Crystal & Symmetry & measured & Functional & Result \\
\hline
SnCu2CaP2 & P-3m1 & - & DFT-r2SCAN & volumetric mass density 5.17 g cm⁻³; crystal binding energy relative to isolated atoms 3.77 eV/atom; density of states at the Fermi energy 0.298 per eV per atom \\
CuSrH3 & Pm-3m & - & DFT-r2SCAN & cell volume per atom 10.5 Å³ per atom \\
SmBiO2S & P3m1 & - & DFT-r2SCAN & cell volume per atom 18.2 Å³ per atom \\
Sn5Sr19Te24 & Pm & - & DFT-HSE06 & calculated VBM–CBM gap 1.50 eV \\
IrLuLi2 & F-43m & - & DFT-r2SCAN & cell volume per atom 16.9 Å³ per atom \\
LiLaSnSi & Cmcm & - & DFT-r2SCAN & magnetic moment 0.00 μ_B/atom \\
Pt4Pd4Mo & I4/mmm & - & isotropic Eliashberg theory in PBEsol & superconducting Tc within the isotropic approximation to Eliashberg theory 0.0 K \\
Cs2Li3Br5 & C2/m & - & r²SCAN+rVV10 & cell volume per atom 30.4 Å³ per atom \\
Mg(IO3)2 & P21 & - & HSE06, of the electrons alone, at long wavelengths & n_max − n_min 0.103; refractive index n 1.767 \\
HfPbO3 & R3c & - & DFT-r2SCAN & volumetric mass density 10.11 g cm⁻³; energy relative to competing phases 18 meV/atom; crystal binding energy relative to isolated atoms 6.30 eV/atom \\
BiAgK2 & Cmcm & - & r²SCAN+rVV10 & lowest zone-centre optical mode frequency 48 cm⁻¹; maximum zone-center phonon frequency with LO-TO splitting 175 cm⁻¹ \\
Al2DySi2 & P-3m1 & - & DFT-r2SCAN & frequency of the highest optical mode at q = 0 neglecting LO–TO splitting 385 cm⁻¹; wavenumber of the softest optical phonon 153 cm⁻¹; RMS phonon frequency 258 cm⁻¹ \\
Ti2HfS6 & C2/m & - & r²SCAN, of the electrons alone, at long wavelengths & refractive index n 3.342; n_max − n_min 1.438 \\
AcCl3 & P63/m & volume 28.74 Å³/atom (diffraction) & r²SCAN+rVV10 & cell volume per atom 28.6 Å³ per atom \\
Mo2GaB2 & Cmmm & - & a learned potential, Reuss's bound at 300 K, on a structure that the potential relaxed and DFT didn't & MLIP-predicted bulk modulus (Reuss average) at room temperature 230.4 GPa \\
Ca4P2O & I4/mmm & - & r²SCAN+rVV10 & lowest zone-centre optical mode frequency 110 cm⁻¹; maximum zone-center phonon frequency with LO-TO splitting 513 cm⁻¹; mean infrared-active phonon frequency 141 cm⁻¹ \\